First-principles data

| formula | space group | case | method | remark | result | lab value |
|---|---|---|---|---|---|---|
| ordered Sb2Se1.5Te1.25S0.25 | - | 2D sheet, in-plane strain: +2%, biaxial | HSE06@PBE | doubtful | electron affinity χ 3.93 eV | - |
| monoclinic ordered Hf0.25Zr0.25Ti0.5O2 | #12 | -0.5% equibiaxial strain in (100) | DFT-PBE | doubtful | conduction-band effective mass 0.93 mₑ | - |
| GeSi5N8 | Pm | -0.75% uniaxial strain along [001] | DFT-PBE | - | distance from germanium to the furthest atom in its first coordination sphere 1.846 Å; average Poisson strain 0.209 % | - |
| cubic AuPdZn2 | #225 | - | DFT-PBE | - | bulk elastic modulus 130 GPa | - |
| trigonal ordered W0.25Mo0.75SSe | #156 | -2% equibiaxial strain in (0001) | r2SCAN+rVV10 | - | calculated band-gap energy 0.86 eV | - |
| tetragonal CdP2 | #98 | +3% shear, axes [110] and [001] | PBE0@PBE | - | calculated band-gap energy 1.95 eV | unstrained CdP2 (P43212): band gap = 2.06 eV (single crystal, 300 K) |
| hexagonal HgGaSSe | #187 | with the lattice vectors of InGaSSe | r2SCAN+D3(BJ) | doubtful: the gap is so narrow that the bands may be crossed or inverted | calculated minimum direct band gap 0.503 eV | - |
| Cu | Fm-3m | - | PBE+D3(BJ) | - | C44 95.80 GPa; Hill-averaged Poisson ratio 0.335; longitudinal wave speed cL in a polycrystal 5.143 km s⁻¹; polycrystalline shear wave velocity 2.564 km s⁻¹; elastic Debye temperature θD 380.1 K | C44 = 75 GPa (from elastic measurements), Poisson's ratio = 0.35 (fcc), longitudinal speed of sound = 4660 m/s (sheet, grade M-1, acoustic wave velocities), transverse speed of sound = 2.27 km/s (approximate), Debye temperature = 343 K (fcc) |